formula  symmetry  case  measured  method  calculated bandgap [eV]
Fe5Ni2  C2/m  -  -  r²SCAN  0.0
TaTe2  P63/mmc  sheet, 2 layers  bulk TaTe2 (C2/m): band gap = 0 eV (metallic, no gap)  PBE+D3(BJ)  0.0
SrB6 (311)  Pm-3m  slab thickness = 3.8 Å  bulk SrB6 (cubic hexaboride (CaB6 type), Pm-3m): band gap = 1.0 eV (20 K, ARPES)  GGA-PBEsol  0.0
InGaNAs (11-20)  P3m1  slab thickness = 3.8 Å  -  DFT-LDA  1.9
KNa2N9  C2/m  -  -  DFT-LDA  4.0
Li4SeSO8  P-1  -  -  PBE0@PBE  7.5
In2GaN3 (100)  Cmc21  slab thickness = 15.6 Å  -  DFT-LDA  0.5
r-BN  R3m  nanosheet, 2-layer  BN (R3m): optical gap = 6.15 eV (film, 1 layer, 4 K, deep-UV reflectance contrast)  DFT-LDA  4.3